AgYbGe (space group P6̄2m); B3LYP; magnetic moment 0.00 μB/atom
CeB4 (space group P4/mbm); HSEsol; enthalpy of formation -0.64 eV atom⁻¹
fluorite cadmium difluoride; HSE06; compression modulus 104 GPa; vs expt.: bulk modulus = 105.4 GPa (fluorite, 295 K, adiabatic, ultrasonic pulse)
TlAsSe₂ (space group P2₁/c); r²SCAN+D3; enthalpy of formation -0.28 eV atom⁻¹
portlandite (calcium dihydroxide); r2SCAN; compression modulus 38 GPa; vs expt.: bulk modulus = 31.6 GPa (single crystal, Brillouin scattering)
Na3Li(SO4)2·6H2O (space group R3c); vdW-DF3-opt2; shear modulus (isotropic average) 16.7 GPa; Young's modulus of a randomly oriented polycrystal 43.1 GPa; Poisson coefficient ν in the isotropic approximation 0.290; elastic stiffness c11 58.7 GPa; elastic stiffness c12 22.8 GPa; elastic stiffness c13 21.3 GPa
Fe3Al (space group Fm-3m); revTPSS; Fe spin moment 2.39 μB; vs expt.: ordered moment = 1.46 μB (D03, for Fe, 298 K, A site, neutron diffraction)
full-Heusler VRu₂Si; r²SCAN+rVV10; energy of cohesion 6.43 eV atom⁻¹
Lu5Ge3 (space group P63/mcm); AM05; V/N 22.3 Å³/atom
chalcopyrite cadmium tin diphosphide (space group I4̄2d), on the r2SCAN+rVV10 structure; DD-r²SCANH with spin-orbit coupling; theoretical electronic band gap 1.26 eV; vs expt.: band gap = 1.2 eV
ZnB₁₂O₂₄H₁₀ (space group P2₁/c), on the r2SCAN+rVV10 structure; HSE06 with spin-orbit coupling; theoretical electronic band gap 7.93 eV
Au₂Zr (space group I4/mmm); vdW-DF3-opt2; V/N 18.6 Å³/atom